formula & symmetry & case & theory & remark & result & measured \\
\hline
ReV$_{2}$Al & Fm$\bar{3}$m, cubic & - & PBE & - & density of states within about 0.4 eV of the Fermi energy 1.171 states/eV per atom; mixing energy relative to AlRe$_{3}$ and AlV$_{3}$ in the Fm$\bar{3}$m structure -124.3 meV per atom & - \\
PtK$_{4}$GeF$_{12}$ & P$\bar{3}$m1, trigonal & - & PW91 & - & calculated largest eigenvalue gap in the neighborhood of the Fermi level 2.713 eV; calculated gap between the highest occupied and lowest unoccupied levels 2.713 eV & - \\
ordered MnP$_{0.5}$As$_{0.5}$ & Pmc2$_{1}$, orthorhombic & (010)-oriented surface, 11.8 Å thick layer & AM05 & doubtful: it includes the strain energy of another functional's geometry & specific surface energy 2.26 J m-2 & - \\
Si$_{2}$GeO$_{6}$ & C222, orthorhombic & - & LDA & - & cell volume per atom 14.1 Å^3/atom & - \\
ilmenite-type MgGeO3 & R-3 & - & r²SCAN & doubtful: it includes the strain energy of another functional's geometry & formation energy from the elements -2.34 eV atom⁻¹ & MgGeO3 (phase not stated): formation enthalpy = -1208.3 kJ/mol, or -2.5046 eV/atom (298 K) \\
AlB$_{2}$N$_{3}$ & Cm, monoclinic & neutral nitrogen monovacancy (next to 1 B), 30-atom simulation cell & PBE0@PBE & - & calculated gap between the highest occupied and lowest unoccupied levels 1.973 eV; total spin moment per cell 1 Bohr magnetons; maximum site-projected spin moment 0.093 Bohr magnetons & - \\
InAlZnO4 & R3m & (11-20) surface, 4.9 Å film & HSEsol & - & calculated lowest direct bandgap 2.678 eV & - \\
Zn$_{3}$CdMg$_{2}$O$_{6}$ & P3m1, trigonal & neutral antisite cadmium on the magnesium sublattice (site 1 of 2), 36-atom supercell, referenced to the pure elements & PBE & - & defect formation energy 3.32 eV & - \\
B20 RhGe & P213 & (001) surface, 12.1 Å film & r²SCAN & - & work function 4.55 eV & - \\
SnSi2Ge3 & I-4m2 & (100) surface, 4.1 Å film, hydrogen-capped & r²SCAN & - & electron affinity χ 3.13 eV & - \\
Zn$_{2}$CdS$_{2}$Se & Imm2, orthorhombic & - & SevenNet-0 (machine-learned potential) & - & formation energy from the elements -0.72 eV atom⁻¹ & - \\
2H-NbLiS$_{2}$ & - & (11$\bar{2}$0)-oriented surface, 8.3 Å thick layer & HSE06 & - & calculated lowest direct bandgap 0.681 eV & - \\
Pd$_{2}$Mn & Pnma, orthorhombic & neutral antisite manganese on the palladium sublattice (site 1 of 2), 24-atom simulation cell, Mn-rich chemical potentials & PBEsol & - & defect formation energy 0.35 eV & - \\
ordered In$_{0.75}$Ga$_{0.25}$Se & Cm, monoclinic & two-dimensional structure, 1 ML & r2SCAN+D3(BJ) & doubtful & E$_{vac}$ − E$_{VBM}$ 6.18 eV & - \\
ordered Ge$_{0.2}$Si$_{0.8}$C & I$\bar{4}$, tetragonal & indium substitutional on germanium, 1/4 substitution & rSCAN & - & calculated largest eigenvalue gap in the neighborhood of the Fermi level 1.886 eV; calculated gap between the highest occupied and lowest unoccupied levels 0.000 eV & - \\
Hf2IrPtSi2 & Pmc21 & neutral Si interstitial, 24-atom cell & PBEsol & - & density of states within about 0.4 eV of the Fermi energy 0.332 states/eV per atom & - \\
willemite-II Si$_{3}$N$_{4}$ & - & neutral lithium interstitial, 28-atom simulation cell & LAK & - & calculated largest eigenvalue gap in the neighborhood of the Fermi level 3.519 eV; calculated gap between the highest occupied and lowest unoccupied levels 0.000 eV & undoped Si3N4 (amorphous): band gap = 5.0 eV (298 K) \\
VTiO$_{4}$ & P$\bar{4}$2$_{1}$m, tetragonal & (100)-oriented surface, 4.6 Å thick layer & r²SCAN & - & work function 5.53 eV & - \\
scheelite WSrO$_{4}$ & I4$_{1}$/a, tetragonal & - & HSE06@PBE & - & calculated largest eigenvalue gap in the neighborhood of the Fermi level 6.360 eV; calculated gap between the highest occupied and lowest unoccupied levels 6.360 eV & - \\
Ni3Ti-type Pd$_{3}$Hf & - & - & PBE & - & calculated energy band gap 0.00 eV & - \\
4H-SiC & - & (10$\bar{1}$0)-oriented surface, 10.7 Å layer with hydrogen surface passivation & HSE06 & - & electron affinity χ 1.97 eV & - \\
TiPt3SSe7 & Pm & P substituting for Se (site 2 of 7), 1 in 14 & r2SCAN+D3(BJ) & - & a-axis lattice constant 6.232 Å; b 3.654 Å; lattice constant c 10.86 Å; average nearest-neighbor distance at the 3-coordinate dopant site 2.361 Å; relative change in volume per atom -4.148 % & - \\
Co3Si & P63/mmc & - & r2SCAN+rVV10 & - & cell volume per atom 10.1 Å^3/atom & - \\
ε-SnCu$_{3}$ & Pmmn, orthorhombic & - & PBEsol & - & a-axis lattice constant 4.259 Å; b 5.450 Å; lattice constant c 4.774 Å & a = 4.32, b = 5.49, c = 4.74 Å (diffraction, on the paper's own axes) \\
CdPtY & I4mm, tetragonal & neutral cadmium monovacancy, 27-atom simulation cell & PBEsol & - & average outward relaxation of the first-neighbor shell around the defect -0.082 Å; maximum host-atom displacement Δr$_{max}$ 1.091 Å & - \\
V & Im-3m & (110) surface, 8.4 Å film & PBEsol & - & mean nearest-neighbor separation 2.457 Å; height difference between the highest and lowest nuclei in the film 6.024 Å; shortest interatomic distance d$_{min}$ 2.457 Å & - \\
spinel Ga$_{2}$CoO$_{4}$ & - & neutral lithium interstitial, 28-atom supercell, referenced to the pure elements & PBEsol & doubtful: it includes the strain energy of another functional's geometry & defect formation energy -0.06 eV & - \\
fluorite-type CoSi$_{2}$ & - & (111)-oriented surface, 9.3 Å thick layer & LDA & - & work function 5.37 eV & CoSi2 (Fm-3m): work function = 4.62 eV (polycrystal) \\
SnHfS$_{3}$Se & Cm, monoclinic & two-dimensional structure, 1 ML & vdW-DF-cx & doubtful: the gap is so narrow that the bands may be crossed or inverted & calculated energy band gap 0.09 eV & - \\
PdK$_{2}$C$_{2}$ & P$\bar{3}$m1, trigonal & (11$\bar{2}$0)-oriented surface, 7.8 Å thick layer & HSE06@PBE & - & E$_{vac}$ − E$_{VBM}$ 3.86 eV & - \\
ZnMn & Pm$\bar{3}$m, cubic & (110)-oriented surface, 10.4 Å thick layer & PBEsol & - & mean nearest-neighbor separation 2.543 Å; height difference between the highest and lowest nuclei in the film 8.577 Å; shortest interatomic distance d$_{min}$ 2.531 Å & - \\
L10 ZnNi & P4/mmm, tetragonal & (110)-oriented surface, 11.5 Å thick layer & WC & - & density of states within about 0.2 eV of the Fermi energy 0.414 states/eV per atom & - \\